Computed values

[LDA] tetragonal AgInSe2, (110) slab, thickness t = 6.4 Å: surface energy σ = 0.42 J m⁻²
[LDA] MnP-type CoAs, (010) slab, thickness t = 7.0 Å: theoretical band-gap energy = 0.00 eV [experiment: bulk CoAs (Pnma): band gap 0 eV (a metal, no gap)]